Computed values

DD-r²SCANH gives γ-GaSe (R3m) a calculated energy gap of 2.23 eV. In the lab, GaSe (R3m) shows a band gap of 2.0 eV.

DFT (LDA) predicts that GaPdHfLi (F-43m, cubic) (at the lattice parameters of LiTiPdGa) has a calculated energy gap of 1.19 eV.

DFT (PBEsol) predicts that AgHg2InS4 (Cm) has a calculated energy gap of 0.00 eV.

B1WC gives OsHCl6 (C2/m, monoclinic) (at a pressure of 2 GPa) a calculated energy gap of 1.55 eV.

evGW0@r²SCAN gives In2Al2GaBAs6 (Cm, monoclinic) a calculated energy gap of 0.97 eV.

HSE12s predicts that VZr2Ti (F-43m, cubic) (at the lattice parameters of TiNb2V) has a calculated energy gap of 0.00 eV.

DFT (r2SCAN) gives TiSi3C4 (P-4m2, tetragonal) a calculated energy gap of 1.34 eV.

DFT (PBEsol) gives ordered Ge0.125Si0.875 (Pmm2, orthorhombic) (+1% uniaxial strain parallel to [001]) a calculated energy gap of 0.35 eV.

DFT (LDA) gives ordered Cs0.5Rb0.5AlS2 (C2, monoclinic) a calculated energy gap of 2.94 eV.

DFT (r2SCAN) gives In2ZnHf (C2/m, monoclinic) a calculated energy gap of 0.00 eV.

optB88-vdW predicts that InGeTe2 (R-3m, rhombohedral) has a calculated energy gap of 0.00 eV.

hybrid DFT (HSE06) gives Ga4AlSb5 (Imm2) (+6.75% shear strain between [001] and [010]) a calculated energy gap of 0.45 eV. Measurements on Al0.2Ga0.8Sb (alloy, F-43m) find a band gap of 0.94 eV (300 K, cast ingot, p-type 8.6e17 to 2.8e18 cm-3, optical).